Simulation summary

According to DFT-r2SCAN, Au3BiTe4 [C2/m] has a formation energy per atom of -0.09 eV atom⁻¹. At the r²SCAN-L level, Ni7Ag [Fm-3m] shows a formation energy per atom of 0.16 eV atom⁻¹. According to DFT-PBEsol, hexagonal Ti$_4$CdC$_2$P [P$\bar{6}$m2] has a K$_0$ of 148 GPa. At the DFT-PBEsol level, cubic CsO$_4$I [F$\bar{4}$3m] (remark: doubtful: two programs disagree under PBEsol) shows a formation energy per atom of -0.76 eV atom⁻¹. At the LAK level, orthorhombic ordered In$_{0.5}$Ga$_{0.5}$P$_{0.5}$As$_{0.5}$ [Pmm2] shows a formation energy per atom of -0.46 eV atom⁻¹. According to DFT-PBEsol, rhombohedral Ag$_3$TaS$_3$Se [R3m] has a θ$_D$ from elastic constants of 178.3 K. According to DFT-r2SCAN, In3GaAs3Sb [Pmm2] (remark: without LO-TO splitting) has a highest-frequency Γ mode without LO–TO splitting of 238 1/cm. At the MACE-MPA-0 (machine-learned potential) level, cubic Y$_2$Rh$_6$BC [Fm$\bar{3}$m] shows a formation energy per atom of -0.68 eV atom⁻¹. At the PET-OMAD-S (machine-learned potential) level, Sb2O5 [Fdd2] shows a mean atomic volume of 14.5 Å^3/atom. Experimentally, Sb2O5 (C2/c) has a volume of 11.37 Å³/atom (diffraction). According to PET-MAD-S 1.6 (machine-learned potential), tetragonal Ba$_2$AgAu$_4$Sb$_3$ [P$\bar{4}$m2] (remark: without LO-TO splitting) has a highest-frequency Γ mode without LO–TO splitting of 155 1/cm. According to WC, CuRhO2 [C2/m] has a computed energy gap of 0.67 eV. As measured, CuRhO2 (R-3m) has an optical gap of 1.9 eV (roughly, at an unstated temperature, by diffuse reflectance, on a powder). At the B3LYP level, tetragonal Ta$_4$Rh$_4$Ga$_2$BiSb [I$\bar{4}$] shows a mean atomic volume of 19.3 Å^3/atom. At the N12 level, rhombohedral LuKO$_2$ [R$\bar{3}$m] shows a mean atomic volume of 17.6 Å^3/atom. According to DFT-PBEsol, LuCuSi [P63mc] (+2% biaxial strain in the (0001) plane) has a wavenumber of the lowest-lying optical phonon at the Brillouin zone centre (negative if imaginary) of 103.2 1/cm. At the DFT-HSE06 level, Mg5HgO6 [C2/m] shows a wavenumber of the lowest-lying optical phonon at the Brillouin zone centre (negative if imaginary) of 110.7 1/cm. According to PBE0, tetragonal Al$_2$Se$_2$Te [I4$_1$md] (-4.5% axial strain along [100] at fixed cross-section) has a computed minimum direct band gap of 3.827 eV.